Calculated properties

Task: estimate the DFT (PBEsol) result for Ga7P2Bi2Sb3 [R3m, no. 160] (pressure: 8 GPa).
Answer: average volume per atom 24.0 Å^3/atom

Task: estimate the optB88-vdW result for PtMg7 [Fm-3m].
Answer: DOS near EF (about ±0.2 eV) 0.369 states/eV per atom

Q: What does rev-vdW-DF2 give for Sn3Mo2Se10 [C2/m, no. 12]?
A: The calculated energy band gap is 0.00 eV.

Task: estimate the PET-OMat-S (machine-learned potential) result for HfWO4 [C2/m] (remark: without LO-TO splitting).
Answer: highest Γ-point phonon frequency 832 cm⁻¹

Q: What does HSE06 hybrid DFT give for CsO2Cl [Cmcm, no. 63]?
A: The calculated energy band gap is 4.38 eV.

Task: estimate the HSE12 result for rock-salt ScN [Fm-3m] (+1.5% biaxial strain in the (110) plane).
Answer: average volume per atom 11.6 Å^3/atom
In the lab, unstrained ScN (Fm-3m) shows a volume of 10.94 Å³/atom (diffraction).

Q: What does PET-OMAD-S (machine-learned potential) give for V3C [Pmmn]?
A: The B0 is 204 GPa.

Task: estimate the SevenNet-0 (machine-learned potential) result for tristrontium aluminate [I4/mmm, no. 139].
Answer: elastic stiffness constant C44 64.44 GPa, Poisson's ratio (Voigt–Reuss–Hill average) 0.265, longitudinal sound velocity vl (polycrystalline) 6.601 km/s, polycrystalline shear wave velocity 3.732 km/s and Debye temperature ΘD from the average sound velocity 522.0 K

Q: What does SevenNet-0 (machine-learned potential) give for Hf2Nb3MoN6 [Amm2]?
A: The min. optical phonon freq. at Γ (imag. as negative) is 43.93 cm⁻¹.

Task: estimate the mBJ result for KRbC2O2 [Cmcm, no. 63].
Answer: calculated energy band gap 4.60 eV

Task: estimate the r2SCAN meta-GGA result for RuHf15 [Pm-3m, no. 221].
Answer: DOS near EF (about ±0.4 eV) 1.340 states/eV per atom

Q: What does PET-OMat-S (machine-learned potential) give for ZnMgPbSe3 [P3m1, no. 156]?
A: The average volume per atom is 29.6 Å^3/atom.

Q: What does HSE06+BSE give for C6HCl2N3O6 [C2]?
A: The lowest direct exciton binding energy is 3.606 eV and the optical gap (lowest bright exciton) is 2.719 eV.

Q: What does DFT (PBEsol) give for InKCl3 [R-3, no. 148]?
A: The B0 is 19 GPa.

Task: estimate the HSE06 hybrid DFT result for rubidium lead trichloride [R-3, no. 148] (+0.8% isotropic strain within the (11-20) plane).
Answer: calculated energy band gap 4.67 eV

Q: What does r2SCAN meta-GGA give for Cs2LiAlH6 [Fm-3m]?
A: The effective mass of electrons is 0.46 m_e.

Q: What does r2SCAN meta-GGA give for tetragonal perovskite strontium zirconate (pressure: 6 GPa)?
A: The average volume per atom is 13.5 Å^3/atom.
Experimentally, SrZrO3 (Pnma) at ambient pressure has a volume of 13.79 Å³/atom (diffraction).

Task: estimate the r2SCAN meta-GGA result for Ga5N2PAs2 [R3m, no. 160] (-0.8% isotropic strain within the (0001) plane).
Answer: average volume per atom 17.3 Å^3/atom

Task: estimate the HSE06 hybrid DFT result for Co3Ir [Imm2, no. 44] (+1.6% isotropic strain within the (001) plane).
Answer: net magnetization 1.74 μB per atom

Task: estimate the AM05 result for SnAu4K4Ge [C2, no. 5] (remark: doubtful: it includes the strain energy of another functional's geometry).
Answer: ΔHf -0.19 eV/atom

Task: estimate the DFT-LDA result for Ga4P3Sb [I-42m].
Answer: ΔHf -0.29 eV/atom

Q: What does PBEsol+SOC give for Ni2PtMn [P4/mmm, no. 123]?
A: The net magnetization is 1.13 μB per atom.

Task: estimate the HISS result for InFe7CN [F-43m, no. 216] (remark: doubtful: the cells may be in different spin or electronic states, so their differences needn't come from the stated change).
Answer: net magnetization 1.78 μB per atom

Task: estimate the DFT (PBEsol) result for Co7Nb2 [C2/m, no. 12].
Answer: unit-cell edge length a 4.505 Å, b-axis lattice constant 7.960 Å, c 6.071 Å, ρ 9.518 g/cm³, average nearest-neighbor distance 2.365 Å and β (conventional cell) 106.5 °
When it is measured, a = 4.587, b = 8.151, c = 6.222 Å (synchrotron powder X-ray diffraction, on the paper's own axes).

Q: What does mBEEF give for Ni7Ta [Fm-3m, no. 225]?
A: The DOS near EF (about ±0.2 eV) is 0.788 states/eV per atom, the degree of spin polarisation around EF is -81.36 % and the maximum spin magnetic moment on a single atom is 1.023 Bohr magnetons.

Task: estimate the vdW-DF3-opt2 result for potassium thiogallate [I-42d, no. 122].
Answer: average volume per atom 24.6 Å^3/atom

Q: What does rVV10 give for MoTiNbS6 [P3m1, no. 156] (-2% isotropic strain within the (0001) plane)?
A: The calculated energy band gap is 0.00 eV.

Task: estimate the r2SCAN meta-GGA result for Pt2K4Te3Se [Cm, no. 8] (+0.8% isotropic strain within the (100) plane) (remark: doubtful).
Answer: effective mass of electrons 0.42 m_e

Q: What does r2SCAN0 give for cadmium oxide [P6_3mc, no. 186] (pressure: 4 GPa)?
A: The calculated direct gap Eg,dir is 1.881 eV.
Experiment gives CdO (Fm-3m) at ambient pressure a smallest direct gap of 2.2 eV.

Q: What does r2SCAN meta-GGA give for Nb5CN4 [R-3m, no. 166] (pressure: 1.5 GPa)?
A: The unit-cell edge length a is 3.128 Å, the c is 38.30 Å, the ρ is 8.174 g/cm³, the average nearest-neighbor distance is 2.192 Å, the shortest center-to-vertex distance in the N coordination polyhedron is 2.188 Å and the d_max from N to its first coordination shell is 2.282 Å.

Task: estimate the DFT (PBEsol) result for In4NP2As [P3m1, no. 156].
Answer: average volume per atom 23.4 Å^3/atom

Q: What does WC give for Pb2U [Cmmm, no. 65]?
A: The DOS near EF (about ±0.2 eV) is 2.135 states/eV per atom, the degree of spin polarisation around EF is 67.88 % and the maximum spin magnetic moment on a single atom is 2.305 Bohr magnetons.